Calculated properties

[DFT (PBEsol)] cubic NaTaO3 in Pm-3m: volume = 12.3 Å³/atom [experimental value: volume = 12.15 Å³/atom (diffraction)]
[PBEsol+DMFT] RbAgRuCl6 in P312, on the lattice of KAgRuCl6: calculated band gap = 0.33 eV
[r2SCAN+D3(BJ)] C₆N₄ in #14, (010)-plane biaxial strain: +0.8%: lattice constant a = 6.909 Å, lattice constant b = 5.933 Å, lattice constant c = 9.458 Å, density = 1.422 g/cm³, mean distance to the nearest neighbour = 1.201 Å, shortest distance from C to its first shell of neighbours = 1.158 Å [experimental value: C6N4 (P21/c): b = 6.214 Å (295 K, diffraction, on the paper's own axes)]
[HSE06 hybrid DFT] CoSCl in #12: calculated band gap = 2.44 eV
[B3PW91] LiSr₂AgO₄ in #123: volume = 14.0 Å³/atom
[r2SCAN meta-GGA] Mg2La3AlO8 in Amm2: electron effective mass = 0.69 m_e
[DFT (PBEsol)] α-WC: volume = 10.3 Å³/atom [experimental value: volume = 10.38 Å³/atom (300 K, diffraction)]
[HSE06 hybrid DFT] La₂CoPtC in #123: bulk modulus = 110 GPa